Computed values

Fe2PtPdNi2 intermetallic [P4/mmm] | HSE06 (remark: doubtful: it relaxed to a cell whose proportions differ from the given one's by over 8%) | average DOS within approximately ±0.2 eV of the Fermi level 0.361 states/eV per atom | spin polarization ratio near the Fermi energy -46.62 % | G_Hill 62.22 GPa | Hill-averaged Young's modulus 167.3 GPa | c11 282.6 GPa | c12 89.92 GPa
cesium hexabromotungstate(IV) [Fm-3m] | r2SCAN | average DOS within approximately ±0.2 eV of the Fermi level 1.374 states/eV per atom | G_Hill 6.45 GPa | Hill-averaged Young's modulus 16.48 GPa | c11 18.21 GPa | c12 9.41 GPa | c44 8.33 GPa
MnAl4 intermetallic [I4/m] | r2SCAN | average DOS within approximately ±0.2 eV of the Fermi level 0.498 states/eV per atom | spin polarization ratio near the Fermi energy -16.50 % | largest on-site spin moment 2.751 μB
delafossite PdCoO2, +3% shear strain between [1-100] and [0001] | HSE12s | average DOS within approximately ±0.2 eV of the Fermi level 0.071 states/eV per atom | energy relative to the unstrained structure 2.032 meV atom⁻¹ | σ_shear 2.167 GPa
Hf4AlC2Te [P-6m2] | HSE06 | average DOS within approximately ±0.2 eV of the Fermi level 0.163 states/eV per atom
Hg2SiGe2 [Cm] | WC | average DOS within approximately ±0.2 eV of the Fermi level 0.264 states/eV per atom
Sb3Ga2N5 [I-4m2] | r2SCAN | average DOS within approximately ±0.2 eV of the Fermi level 0.188 states/eV per atom
Ni3P2 (nickel phosphide) [P4/mbm], at 6 GPa | PBEsol | average DOS within approximately ±0.2 eV of the Fermi level 0.251 states/eV per atom
B4N2PSb [Cm], -3% biaxial strain in the (100) plane | HSE06 | average DOS within approximately ±0.2 eV of the Fermi level 0.069 states/eV per atom
WNi4 intermetallic [I4/m], on the lattice of MnNi4 | HSE06 | average DOS within approximately ±0.2 eV of the Fermi level 0.526 states/eV per atom
VZrPtS6 (vanadium zirconium platinum sulfide) [P3m1] | N12 | average DOS within approximately ±0.2 eV of the Fermi level 0.316 states/eV per atom | spin polarization ratio near the Fermi energy 75.79 % | largest on-site spin moment 1.141 μB
W2Ru3Ni intermetallic [Cm], -1.2% biaxial strain in the (100) plane | r2SCAN+SOC | average DOS within approximately ±0.2 eV of the Fermi level 0.981 states/eV per atom
MnFe3Co2Pt4 intermetallic [Pmm2] | r2SCAN | average DOS within approximately ±0.2 eV of the Fermi level 0.638 states/eV per atom | spin polarization ratio near the Fermi energy -52.93 % | largest on-site spin moment 3.647 μB
CoCu4In [F-43m], +0.8% biaxial strain in the (001) plane | mBEEF (remark: doubtful: the cells may be in different spin or electronic states, so their differences needn't come from the stated change) | average DOS within approximately ±0.2 eV of the Fermi level 1.026 states/eV per atom | spin polarization ratio near the Fermi energy -62.78 % | largest on-site spin moment 1.831 μB
Ca2MgPt4Ge3 [P-4m2], -3% biaxial strain in the (110) plane | AM05 | average DOS within approximately ±0.2 eV of the Fermi level 0.457 states/eV per atom
beta-manganese dioxide [P42/mnm], +0.75% biaxial strain in the (001) plane | LDA | average DOS within approximately ±0.2 eV of the Fermi level 0.258 states/eV per atom | largest on-site spin moment 2.605 μB [lab value: unstrained MnO2 (rutile, P42/mnm): ordered moment 2.34 μB (for Mn, neutron scattering)]
CdRuNi2C [P4/mmm], +4.5% uniaxial strain along [100] | r2SCAN | average DOS within approximately ±0.2 eV of the Fermi level 0.415 states/eV per atom | energy relative to the unstrained structure 16.41 meV atom⁻¹ | σ (uniaxial, tension positive) 9.361 GPa
zinc peroxide [Fm-3m] | PBEsol | average DOS within approximately ±0.2 eV of the Fermi level 1.219 states/eV per atom | mean Fermi speed 2.883 10⁵ m/s | structural energy difference relative to the Pa-3 form 563.8 meV atom⁻¹
V2RhNi intermetallic [P4/mmm] | SCAN | average DOS within approximately ±0.2 eV of the Fermi level 1.088 states/eV per atom | mean Fermi speed 3.352 10⁵ m/s
Pt5SnSb (platinum tin antimonide) [P4/mmm] | BLYP | average DOS within approximately ±0.2 eV of the Fermi level 0.435 states/eV per atom
H-phase Ti2AlC, +4.5% biaxial strain in the (10-10) plane, other dimensions held | r2SCAN | average DOS within approximately ±0.2 eV of the Fermi level 0.334 states/eV per atom | energy relative to the unstrained structure 57.85 meV atom⁻¹ | half-trace of the in-plane stress tensor (compression negative) 13.29 GPa
Nb7Ge (niobium germanide) [I4/mmm] | PBEsol | average DOS within approximately ±0.2 eV of the Fermi level 1.096 states/eV per atom
YScSe (yttrium scandium selenide) [P4/nmm], +1.6% biaxial strain in the (001) plane, other dimensions held | LAK | average DOS within approximately ±0.2 eV of the Fermi level 0.755 states/eV per atom
TaCr2Ga intermetallic [P4/mmm] | WC | average DOS within approximately ±0.2 eV of the Fermi level 1.047 states/eV per atom | mean Fermi speed 2.432 10⁵ m/s | spin polarization ratio near the Fermi energy 37.98 % | largest on-site spin moment 1.131 μB